DFT results

NiCoF₅ (space group C2) was studied in r2SCAN+U fit to orders, Monte Carlo, where its Néel point from a spin-model fit to magnetic orders equals 149 K.
KNaO (space group P4/nmm) was studied in HSE, where its V/N equals 16.4 Å3/atom.
Ba₄Cu₂S₃ (space group P3̄m1) was studied in r²SCAN, where its V/N equals 30.4 Å3/atom.
Within r2SCAN+U, FeO (space group P1̄) is found to have an E_form of -1.42 eV atom⁻¹. As measured, FeO (Fm-3m) has a formation enthalpy of -272 kJ/mol, or -1.41 eV/atom.
Within GGA-PBE, La₅Os₄Cu₄Br₂ (space group P3̄m1) is found to have a theoretical band gap Eg of 0.00 eV.
Within RPBE, Cs₃MnF₅ (space group P4/mmm) (compare: mixture) is found to have an Eg (RPBE) of 2.72 eV.
CsTi2Cl7 (space group P21/m) was studied in r²SCAN, where its magnetization M equals 0.00 μB/atom.
Within r²SCAN, TiCo2Al5 (space group I4/mmm) is found to have a V/N of 13.5 Å3/atom.
Within r²SCAN, LiMnCrF₆ (space group R3) is found to have a D_calc of 3.42 g cm⁻³, an energy relative to competing phases of 61 meV per atom and a cohesion energy of 4.53 eV atom⁻¹. Experiment gives LiMnCrF6 (trigonal, P321) a density of 3.64 g/cm³ (pycnometry).
BiCl₃ (space group P2₁/m) was studied in r2SCAN+D4, where its E_form equals -1.20 eV atom⁻¹. As measured, BiCl3 (phase not stated) has a formation enthalpy of -379 kJ/mol (298 K).
Within r2SCAN+rVV10, NaTaO2(OH)2 (space group Fdd2) is found to have a V/N of 9.5 Å3/atom.
Within GGA-PBE, Th₂N₂S (space group P3̄m1) is found to have an E_form of -1.99 eV atom⁻¹.
Within r²SCAN, BaSrYTaO6 (space group F-43m) is found to have an E_form of -3.44 eV atom⁻¹.
RbAu4 (space group Cmcm) was studied in r²SCAN, where its D_calc equals 9.11 g cm⁻³, its energy relative to competing phases equals 72 meV per atom, its cohesion energy equals 3.06 eV atom⁻¹ and its density of states at the Fermi energy equals 0.24 per eV per atom.
LiHgO (space group I4/mmm) was studied in r²SCAN, where its magnetization M equals 0.00 μB/atom.
Cs₂ZrO₃ (space group Cmcm) was studied in r2SCAN0, where its E_form equals -2.67 eV atom⁻¹.
Within r²SCAN, ZrV₂Sn (space group Fm3̄m) is found to have an E_form of -0.37 eV atom⁻¹.
BaCaIrH₅ (space group C2/m) was studied in r²SCAN, where its magnetization M equals 0.00 μB/atom.
AgP₂ (space group P2₁/c) was studied in r2SCAN+rVV10, where its V/N equals 18.6 Å3/atom. In experiments on AgP2 (P21/c), the volume is 18.76 Å³/atom (diffraction).
KHgCd (space group Ima2) was studied in r²SCAN, where its magnetization M equals 0.00 μB/atom.
Within r2SCAN+rVV10, MnSnF₈ (space group Cmmm) is found to have an incompressibility of 65 GPa.
Within r²SCAN, Lu₂ZrSbO₄ (space group P4/mmm) is found to have a V/N of 15.8 Å3/atom.
Nb₃Co₂Ni₄Ga₃ (space group P3̄m1) was studied in GGA-PBE, where its D_calc equals 8.69 g cm⁻³, its energy relative to competing phases equals 24 meV per atom, its cohesion energy equals 5.14 eV atom⁻¹ and its density of states at the Fermi energy equals 0.57 per eV per atom.
Within r2SCAN+U, BaGdMoO₄ (space group Cmcm) is found to have a maximum local moment m_max of 6.82 Bohr magnetons, a volume magnetization μ0M of 0.00 T and a lowest energy among non-FM spin configurations, referenced to FM of -119.9 meV per magnetic atom.